First-principles data

Within rSCAN, monoclinic ordered Hf0.25Ti0.75O2 in C2/m, No. 12 (+3.6% equibiaxial strain in (001)) is found to have a theoretical band gap of 2.17 eV. Within DFT-PBEsol, tetragonal CaPd2As2 in I4/mmm, No. 139 is found to have a min. optical phonon freq. at Γ (imag. as negative) of 43.32 cm-1. Hf3RuN2 in Cc was studied in DFT (LDA), where its near-Fermi-level density of states (DOS, window half-width ≈ 0.4 eV) equals 0.538 states/eV per atom. Within DFT-PBEsol, tetragonal Ag2In4Sn in I4mm, No. 107 (+1.6% equibiaxial strain in (100)) is found to have a near-Fermi-level density of states (DOS, window half-width ≈ 0.2 eV) of 0.444 states/eV per atom, a strain-induced change in total energy of 2.587 meV atom⁻¹ and an average in-plane normal stress (+ tensile, − compressive) of 1.117 GPa. Experiment gives unstrained Al4C3 (R-3m) a highest zone-centre phonon of 864.4 cm⁻¹ (powder, Raman). rhombohedral Al4C3 in R-3m (+4.5% biaxial strain in the (0001) plane) was studied in DFT-PBE (remark: without LO-TO splitting), where its ω_max(Γ) equals 855 cm-1. orthorhombic La3Fe2AlO9 in Cmmm, No. 65 was studied in DFT-PBEsol, where its near-Fermi-level density of states (DOS, window half-width ≈ 0.4 eV) equals 0.331 states/eV per atom, its degree of spin polarisation around EF equals -58.23 % and its max. atomic spin moment ms equals 2.643 μ_B. A two-dimensional structure of ordered Sn0.75Ge0.25S0.25Se0.5Te0.25 (cell parameters taken from Pb3GeSSe2Te) was studied in PBE+rVV10L (remark: doubtful), where its E_vac − E_VBM equals 4.67 eV. Within DFT-r2SCAN, tetragonal ordered Sc0.25In0.25Al0.5N in P4/mmm, No. 123 (remark: doubtful) is found to have an electron effective mass m* of 0.33 m₀. rhombohedral HgSnS3 in R-3, No. 148 was studied in PET-OMat-S+D3(BJ) (machine-learned potential), where its formation energy per atom equals -0.39 eV/atom. trigonal ordered ZnS0.875Se0.125 in P3m1, No. 156 (pressure: 15 GPa) was studied in DFT-PBEsol, where its theoretical band gap equals 2.12 eV. Ti in Im-3m was studied in DFT-r2SCAN, where its C12 equals 82.42 GPa, its C44 equals 5.56 GPa and its max. atomic spin moment ms equals 1.057 μ_B. When unstrained Li2O (Fm-3m) is measured, the volume is 8.26 Å³/atom (diffraction). antifluorite Li2O (+0.8% equibiaxial strain in (111)) was studied in DFT-PBEsol, where its V/N equals 8.1 Å³ per atom. Within rSCAN, tetragonal TaP in I4_1md, No. 109 (uniaxially strained by -1.6% along [100]) is found to have a V/N of 15.6 Å³ per atom. rhombohedral WC in R3m, No. 160 (-3.6% equibiaxial strain in (0001)) was studied in DFT (LDA), where its near-Fermi-level density of states (DOS, window half-width ≈ 0.2 eV) equals 0.354 states/eV per atom, its ⟨vF⟩ equals 4.649 10⁵ m/s, its strain-induced change in total energy equals 64.23 meV atom⁻¹ and its average in-plane normal stress (+ tensile, − compressive) equals -30.66 GPa. In3AlO6 in R3 (-1.6% biaxial strain in the (0001) plane) was studied in DFT-PBEsol, where its strain-induced change in total energy equals 7.333 meV atom⁻¹ and its average in-plane normal stress (+ tensile, − compressive) equals -6.174 GPa. Experimentally, ZnO (wurtzite, P63mc) has a band gap of 3.2 eV. Within DFT-HSE06, rock-salt ZnO in Fm-3m, No. 225 is found to have a theoretical direct band gap of 3.860 eV. Within DFT (LDA), trigonal ordered GaTe0.25Se0.5S0.25 in P3m1, No. 156 is found to have a theoretical band gap of 0.22 eV. Within rev-vdW-DF2, tetragonal ordered Hg0.8Cd0.2Se0.2Te0.8 in I-4, No. 82 (remark: doubtful: it includes the strain energy of another functional's geometry) is found to have a formation energy per atom of -0.14 eV/atom. rhombohedral ordered HgS0.25Se0.25Te0.5 in R3m, No. 160 (cell parameters taken from Cd4SSeTe2) was studied in DFT-PBEsol, where its average nearest-neighbor distance ⟨dNN⟩ equals 2.657 Å and its mean Hg-site bond distance (CN = 4) equals 2.702 Å. When In2Te5 (C2/c) is measured, the volume is 35.19 Å³/atom (diffraction). Within PW91, tetragonal In2Te5 in I4/m, No. 87 is found to have a V/N of 35.9 Å³ per atom. Within vdW-DF, rhombohedral Sr2LaRuO6 in R-3, No. 148 ((11-20) in-plane biaxial strain of +3%, no out-of-plane cell relaxation) (remark: doubtful) is found to have an electron effective mass m* of 0.84 m₀. tetragonal LaAl4 in I4/mmm, No. 139 was studied in PET-OMat-S (machine-learned potential), where its min. optical phonon freq. at Γ (imag. as negative) equals 101.9 cm-1. hexagonal HfSiC2 in P6_3mc, No. 186 was studied in r2SCAN+rVV10, where its theoretical band gap equals 1.32 eV. Within PET-OMat-S (machine-learned potential), orthorhombic Cr4NbN5 in Immm, No. 71 (remark: without LO-TO splitting) is found to have an ω_max(Γ) of 583 cm-1.